Calculated properties

When the (100) surface plane of ordered SrHf₀.₅Ti₀.₅O₃ [I4/m, #87] (11.1 Å slab) is calculated with MACE-MPA-0 (machine-learned potential), the surface formation energy is 1.02 J/m2.
We ran PBE on ordered Mg₀.₇₅Cd₀.₂₅S [Pm3̄m, #221] and found that its effective mass of electrons is 0.19 m_e.
When ordered ZnSnAs₁.₅P₀.₅ [C2, #5] is calculated with optB86b-vdW (remark: doubtful: it includes the strain energy of another functional's geometry), the energy relative to the composition-weighted average of ZnSnAs₂ and ZnSnP₂ in their I4̄2d forms is 2.395 meV/atom.
When the neutral phosphorus vacancy (V_P) in ordered AlP₀.₅Sb₀.₅ [R3m, #160] (28-atom simulation cell) is calculated with HSE06 (remark: doubtful), the total spin moment per cell is 1 Bohr magnetons.
We ran MACE-MPA-0 (machine-learned potential) on a two-dimensional structure of BiSbTe₃ [P2/m, #10] (3L) (remark: doubtful: it includes the strain energy of another functional's geometry) and found that its cleavage energy Ecl is 0.03 J/m2.
We ran PBEsol on ordered Hf₀.₅Ti₀.₅O₂ [I4₁md, #109] and found that its V/N is 11.3 A^3/atom.
When the neutral sulfur vacancy (V_S) in CaS [I4/mmm, #139] ((001)-oriented, in-plane biaxial strain of -1.5%, supercell size 32 atoms) is calculated with PBE, the average outward relaxation of the first-neighbor shell around the defect is -0.016 Å and the displacement d_max of the most displaced host atom is 0.026 Å.
We ran PET-MAD-S 1.6+D3(BJ) (machine-learned potential) on neutral antisite sulfur on the tungsten sublattice (S_W) (next to 6 Se) in ordered WS₀.₅Se₁.₅ [Pmn2₁, #31] (24-site supercell, all Δμ = 0 relative to the elemental phases) and found that its E_f is 4.45 eV.
When the (010) surface plane of Mo₅Nb [Cmmm, #65] (20.0 Å slab) is calculated with LDA, the mean nearest-neighbour (NN) spacing is 2.671 Å, the film thickness (nucleus to nucleus) is 17.64 Å and the shortest interatomic distance is 2.635 Å.
When WS₂ [P6₃/mmc, #194] is calculated with LDA (remark: doubtful: it includes the strain energy of another functional's geometry), the ΔHf is -1.04 eV atom⁻¹. As measured, WS2 (P63/mmc) has a formation enthalpy of -259.41 kJ/mol (298 K).
We ran SCAN on ordered W₀.₅Mo₀.₅Si₂ [P1̄, #2] and found that its electronic density of states near the Fermi level (within about 0.4 eV) is 0.093 states/eV per atom.
When Ga3Al3As5Sb [P3m1] is calculated with PBE, the cell parameter a is 4.106 Å and the unit cell dimension c is 20.33 Å.
We ran MACE-MPA-0 (machine-learned potential) on M'-type TaYO₄ and found that its V/N is 12.7 A^3/atom. Experimentally, it has a volume of 12.22 Å³/atom (diffraction).
When Y2CdZrO6 [P21/c] is calculated with PBE, the frequency of the lowest Γ-point optical mode (negative values denote imaginary frequencies) is 19.04 cm^-1 and the orientationally averaged electronic relative permittivity εr,∞ is 4.660.
When the (100) surface plane of IrRuO₄ [P4̄2₁m, #113] (8.9 Å slab) is calculated with MACE-MPA-0 (machine-learned potential), the surface formation energy is 1.61 J/m2.
We ran AM05 on SnCSi₂₂ [Amm2, #38] and found that its energy relative to the composition-weighted average of SnSi₁₁ and CSi₁₁ in their Pmm2 forms is 1.881 meV/atom.
We ran r2SCAN+D3(BJ) on WSeS [P6̄m2, #187] and found that its cell parameter a is 3.232 Å and its unit cell dimension c is 25.49 Å.
We ran WC on the (001) surface plane of alpha-cristobalite-like CO₂ [P4₁2₁2, #92] (7.1 Å slab) and found that its electron affinity (EA) is 3.72 eV.
We ran PW91 on the (100) surface plane of HfGeO₄ [Cmmm, #65] (16.5 Å slab) and found that its VBM depth below vacuum is 7.71 eV.
When the (112̄0) surface plane of PbSb2O6-type SrSb₂O₆ (8.1 Å slab) is calculated with PBE, the VBM depth below vacuum is 7.07 eV.
When a two-dimensional structure of 2H-WTe₂ [P6₃/mmc, #194] (1L nanosheet) is calculated with r2SCAN (remark: doubtful: it includes the strain energy of another functional's geometry), the ΔHf is -0.06 eV atom⁻¹.
When NiCo₄La [Cmmm, #65] is calculated with PBEsol, the calculated density is 8.674 g/cm³, the mean nearest-neighbour (NN) spacing is 2.464 Å, the cell parameter a is 4.787 Å, the unit cell dimension b is 8.854 Å, the unit cell dimension c is 3.915 Å and the mean nearest-neighbour (NN) distance of nickel for a coordination number of 6 is 2.526 Å.
When a two-dimensional structure of α-PbO (2L) is calculated with HSE06@PBE, the electron affinity (EA) is 2.16 eV.
We ran rev-vdW-DF2 on the (112̄0) surface plane of ordered Al₀.₇₅In₀.₂₅As₀.₂₅Sb₀.₇₅ [R3m, #160] (8.7 Å slab) (remark: doubtful: it includes the strain energy of another functional's geometry) and found that its surface formation energy is 0.87 J/m2.